lead lanthanum telluride PbLa5Te4 (space group I4/m)
functional: r2SCAN+rVV10
average volume per atom: 34.3 Å³ per atom

A15 Mo3Sn (space group Pm-3n)
functional: r2SCAN+rVV10
average volume per atom: 16.4 Å³ per atom

Ba2ZnWO6 (space group Fm-3m)
functional: r2SCAN+rVV10
average volume per atom: 13.3 Å³ per atom
observed: volume 13.37 Å³/atom (diffraction)

hafnium aluminum nitride Hf3AlN (space group Cmcm)
functional: DFT (r2SCAN)
average volume per atom: 16.6 Å³ per atom

silver gold tantalum oxide Ag3AuTa12O32 (space group P222)
functional: hybrid DFT (HSE06)
average volume per atom: 11.1 Å³ per atom

titanium cobalt silicide Ti16CoSi31 (space group C2)
functional: DFT (r2SCAN)
average volume per atom: 14.0 Å³ per atom

strontium calcium titanium oxide Sr3CaTi4O12 (space group C2)
functional: r2SCAN+rVV10
average volume per atom: 11.7 Å³ per atom

iron copper germanide Fe2CuGe2 (space group Pmma)
functional: DFT (r2SCAN)
average volume per atom: 13.5 Å³ per atom
observed: volume 13.39 Å³/atom (diffraction)

palladium gallium telluride Pd2GaTe (space group Pmc21)
functional: DFT (r2SCAN)
average volume per atom: 18.8 Å³ per atom

intermetallic Ce2Ni2Zn (space group Immm)
functional: DFT (r2SCAN)
average volume per atom: 18.6 Å³ per atom

magnesium hafnium niobium oxide Mg16Hf7NbO32 (space group C2/m)
functional: DFT (r2SCAN)
average volume per atom: 12.7 Å³ per atom

SiO2 (space group Cm)
functional: r2SCAN+rVV10
average volume per atom: 18.3 Å³ per atom
observed: volume 18.43 Å³/atom (298 K, diffraction)

sodium gallium phosphide NaGaP (space group C2/m)
functional: r2SCAN+rVV10
average volume per atom: 21.7 Å³ per atom

β-Sr2CrO4
functional: r2SCAN+U
average volume per atom: 14.7 Å³ per atom
observed: volume 14.80 Å³/atom (diffraction)

tin bismuth antimonide Sn3Bi2Sb6 (space group R-3m)
functional: r2SCAN+rVV10
average volume per atom: 30.7 Å³ per atom

LSO (Lu2SiO5)
functional: r2SCAN+rVV10
average volume per atom: 12.6 Å³ per atom
observed: volume 12.84 Å³/atom (293 K, diffraction)

Ag (space group Im-3m), no spin
functional: DFT (r2SCAN)
average volume per atom: 17.4 Å³ per atom
observed: Ag (Fm-3m): volume 17.05 Å³/atom (293 K, diffraction)

NaBa4Al2B8O18Cl3 (space group P42nm)
functional: DFT (r2SCAN)
average volume per atom: 13.9 Å³ per atom
observed: volume 13.74 Å³/atom (293 K, diffraction)

ZrCuSiAs-type LaMnAsO
functional: r2SCANh
average volume per atom: 19.5 Å³ per atom

intermetallic Pr7YNi8Bi8 (space group F-43m)
functional: hybrid DFT (HSE06)
average volume per atom: 24.0 Å³ per atom

Nd2O3 (space group Ia-3)
functional: DFT (r2SCAN)
average volume per atom: 17.3 Å³ per atom
observed: volume 16.97 Å³/atom (diffraction)

Al2SeO6 (space group P42/mnm)
functional: HSEsol
average volume per atom: 8.7 Å³ per atom

manganese tin iodide MnSnI4 (space group C2/m)
functional: r2SCAN+U+rVV10
average volume per atom: 37.6 Å³ per atom

scandium nickel silicide Sc2NiSi3 (space group Amm2)
functional: DFT (r2SCAN)
average volume per atom: 16.1 Å³ per atom